{"formula": "In4NP2Sb", "sg": "P-4m2", "xc": "DFT-r2SCAN", "cell volume per atom [Å³/atom]": 25}
{"formula": "wurtzite InP", "sg": "P63mc", "experiment": "InP (F-43m): volume = 25.03 Å³/atom (diffraction)", "xc": "DFT-PBE", "cell volume per atom [Å³/atom]": 26}